| Compound | Space group | System | Theory | Theoretical smallest direct gap [eV] | measured |
|---|---|---|---|---|---|
| GeSi5N8 | R-3m, #166 | biaxial ε∥ = -3%, (0001) plane | HSE06@PBE | 4.024 | - |
| zinc-blende AlN | - | - | LDA | 4.326 | AlN (F-43m): smallest direct gap = 5.93 eV (film, spectroscopic ellipsometry) |
| NaMgF3 | Pm-3m | - | HSE06@PBE | 8.782 | - |
| ZnSnO2 | P4/nmm, #129 | - | HSE06@PBE | 2.070 | - |
| Mg2IBr3 | - | 2D sheet | PBE0@PBE | 5.319 | - |
| BaTaNO2 | P4/mmm, #123 | - | HSEsol | 1.412 | - |
| CO2 | C2, #5 | biaxial ε∥ = -3%, (001) plane | HSE06@PBE | 10.31 | - |
| GeBiSbTe4 | - | 2D sheet, uniaxially strained by +3% along a shortest lattice vector, transverse dimensions unchanged | PBEsol | 0.844 | - |